Compound, Space group, Case, Method, Remark, Result, measured
CuVSiO4, Cmcm, -, PBE+U, -, magnetization M 0.0 μB/atom, -
MgCu2O3, Cmc21, -, DFT (PBEsol), -, volume per atom 11 Å^3/atom, MgCu2O3 (Pmmn): volume = 9.94 Å³/atom (diffraction)
Sn2GeSiTe8, "Pmmm, #47", -, PET-OMAD-S (machine-learned potential), -, volume per atom 32 Å^3/atom, -
MoW2Si6, "C222, #21", biaxially strained by -1.6% in the (100) plane, r2SCAN meta-GGA, -, lattice constant a 4.619 angstrom; unit cell dimension b 7.814 angstrom; cell parameter along the c axis 6.494 angstrom; density ρ 8.958 g/cm^3; average nearest-neighbor distance 2.527 angstrom; shortest Mo nearest-neighbour distance 2.540 angstrom, -
titanium mononitride, -, -, DFT-LDA, -, "near-Fermi-level density of states (DOS, window half-width ≈ 0.2 eV) 0.393 states/eV per atom; average Fermi velocity 7.433 10⁵ m/s", -
GaPtY, "P-62m, #189", -, LAK, doubtful: it includes the strain energy of another functional's geometry, formation energy -1.2 eV/atom, -
VW3S5Se3, "P3m1, #156", biaxially strained by +2% in the (0001) plane, DFT (PBEsol), -, magnetization M 0.1 μB/atom, -
PbCdSe2, "P-4m2, #115", -, LAK, -, theoretical bandgap energy 1.2 eV, -
dicalcium stannate, "Pbam, #55", -1.5% uniaxial strain parallel to [001], PBE+D3, -, E(ε) − E(0) 1.956 meV/atom; applied uniaxial stress (σ > 0 for tension) -3.112 GPa, -
NbBa2YO6, "P4/mmm, #123", -, SevenNet-l3i5 (machine-learned potential), -, min. optical phonon freq. at Γ (imag. as negative) -303.8 cm-1, -
HfPbSi2O8, "Imm2, #44", -, r2SCAN meta-GGA, -, average electron effective mass 0.31 mₑ, -
FeB-type titanium monosilicide, "Pnma, #62", +3% uniaxial strain parallel to [001], r2SCAN meta-GGA, -, min. optical phonon freq. at Γ (imag. as negative) 164.8 cm-1, -
CuAu-type BiNa, -, -, CHGNet 0.3.0 (machine-learned potential), -, volume per atom 30 Å^3/atom, -
GaIn, "Pm-3m, #221", -, DFT (PBEsol), without LO-TO splitting, maximum zone-center phonon frequency (no LO-TO splitting) 106 cm-1, -
MoW2Nb, "Cmm2, #35", "-3% biaxial strain in (010), no Poisson relaxation", DFT (PBEsol), -, average nearest-neighbor distance 2.647 angstrom; shortest W nearest-neighbour distance 2.629 angstrom; longest W–X distance (X = first-shell neighbor) 3.163 angstrom, -
Ni3Pt3Mg8Si2, "R32, #155", -, DFT (PBE), -, formation energy -0.5 eV/atom, -
PdCrGe, "Pnma, #62", -, DFT (PBE), -, "theoretical gap between occupied and unoccupied bands at the sampled k-points (may overestimate the band gap, reported as 0 below 0.1 eV) 0.00 eV", -
Mg2Li4SiGeO8, "Pm, #6", -, DFT (PBEsol), -, density ρ 3.024 g/cm^3; average nearest-neighbor distance 1.797 angstrom; lattice constant a 4.942 angstrom; unit cell dimension b 6.239 angstrom; cell parameter along the c axis 5.433 angstrom; angle between the a and c axes of the conventional cell 90.08 °, -
sodium metagermanate, "Cmc21, #36", -, DFT (PBEsol), -, formation energy -1.9 eV/atom, -
SnAsSe3, -, "nanosheet, uniaxial strain of +4.8% in the sheet plane, transverse to the shortest primitive vector", DFT-LDA, -, theoretical minimum vertical band gap 0.733 eV, -
Sn2Ni2CuAg3, "P-4m2, #115", +0.8% uniaxial strain parallel to [100], SevenNet-l3i5 (machine-learned potential), -, volume per atom 16 Å^3/atom, -
Al3Co, "Pm-3m, #221", -2.4% uniaxial strain parallel to [111], SevenNet-l3i5 (machine-learned potential), without LO-TO splitting, maximum zone-center phonon frequency (no LO-TO splitting) 434 cm-1, -
SrHfO3, P4/mbm, -, DFT (PBE), -, formation energy -3.4 eV/atom, SrHfO3 (monoclinic): formation enthalpy = -1783.6 kJ/mol (298 K)
Sn3Se5Te, -, "nanosheet, cell parameters taken from Mo3Se5Te", DFT (PBEsol), doubtful, E_vac − E_F 5.3 eV, -
C14 Laves phase TiFe2, P63/mmc, -0.8% biaxial strain in the (0001) plane, EAM (force field), -, E(ε) − E(0) 1.775 meV/atom; average in-plane stress (σ_xx + σ_yy)/2 (tensile > 0) -2.716 GPa, -
hexagonal gallium(III) phosphide, -, at 1.5 gigapascals, DFT-LDA, -, theoretical bandgap energy 1.3 eV, "GaP (P63mc): band gap = 2.19 eV (nanostructure, film, 10 K, photoluminescence excitation)"
chalcopyrite MgSiAs2, I-42d, -, PET-OMat-S (machine-learned potential), -, formation energy -0.3 eV/atom, -
SnSi4C5, I-4m2, +1.5% biaxial strain in the (001) plane, GW (G₀W₀@PBE), -, theoretical bandgap energy 1.9 eV, -
Nb3TaN4, "Pmm2, #25", +1.5% uniaxial strain parallel to [010], SCAN, doubtful, reciprocal of the direction-averaged inverse hole effective mass 0.215 mₑ, -
MoSeTe, "P-6m2, #187", -, PBE+D3(BJ), -, formation energy -0.4 eV/atom, -
GeSnC2, P-6m2, -, rev-vdW-DF2, -, volume per atom 17 Å^3/atom, -
niobia, "Pmmn, #59", +1% uniaxial strain parallel to [001], DFT (PBEsol), doubtful, longest Nb–X distance (X = first-shell neighbor) 2.213 angstrom, -